According to PBE0@PBE, ZrS2 (space group P21/c) has a calculated energy gap of 2.18 eV. When ZrS2 (P-3m1) is measured, the band gap is 1.82 eV.
At the LDA level, Ge4SSe3 (space group Pm) shows a calculated energy gap of 0.87 eV. Experiment gives GeS0.25Se0.75 (alloy, Pnma) a band gap of 1.27 eV (nanostructure, diffuse reflectance).
According to PBEsol0, hexagonal Gd2O3 (space group P-3m1) (remark: doubtful: the step to a band edge, which was taken from another method's bands, may not hold here) has a calculated energy gap of 6.23 eV. In the lab, Gd2O3 (Ia-3) shows a band gap of 5.3 eV (approximate).
At the HSE level, orthorhombic Cd$_2$MnSeTe$_2$ (space group Imm2) shows a calculated energy gap of 1.44 eV.
At the HSE level, a free-standing 2D crystal of Sn$_3$S$_2$Te$_3$Se shows a calculated energy gap of 0.74 eV.
At the TPSS level, 2H-CuAlO$_2$ (space group P6$_3$/mmc) shows a calculated energy gap of 1.83 eV.
According to LDA, tetragonal Hg$_4$MgSeTe$_4$ (space group I-4) (+1.5% uniaxial strain along [110]) has a calculated energy gap of 0.00 eV.
According to vdW-DF-C09, trigonal HgZnSSe (space group P3m1) (+0.5% biaxial strain in the (11-20) plane) has a calculated energy gap of 0.00 eV.
At the HSE06@PBE level, trigonal Cd$_3$SeTe$_2$ (space group P3m1) (+1% uniaxial strain along [0001]) shows a calculated energy gap of 0.88 eV.
According to GW (G0W0 from PBE), GaP (on the lattice of AlP) has a calculated energy gap of 2.10 eV. In experiments on unstrained GaP (zincblende, F-43m), the band gap is 2.25 eV (300 K).
At the GGA-PBE level, trigonal HfTaNbC$_3$ (space group P-3m1) (P-3m1 order with 0% unlike pairs) shows a calculated energy gap of 0.00 eV.
At the PBE0 level, tetragonal BaCu$_2$S$_2$ (space group I4/mmm) shows a calculated energy gap of 2.14 eV. In the lab, BaCu2S2 (α, Pnma) shows a band gap of 2.3 eV.
At the GGA-PBE level, TiSiN2O (space group Cc) (on the lattice of GeSiN2O) shows a calculated energy gap of 2.66 eV.
According to GGA-PBEsol, Mn3PtNi2Sb3 (space group P3m1) (-3% biaxial strain in the (0001) plane) has a calculated energy gap of 0.00 eV.
At the GGA-PBEsol level, a free-standing 2D crystal of Bi$_2$S$_3$ shows a calculated energy gap of 1.01 eV.
According to GGA-PBE, TiNb2N3 (space group C2/m) (-3.6% biaxial strain in the (001) plane) has a calculated energy gap of 0.00 eV.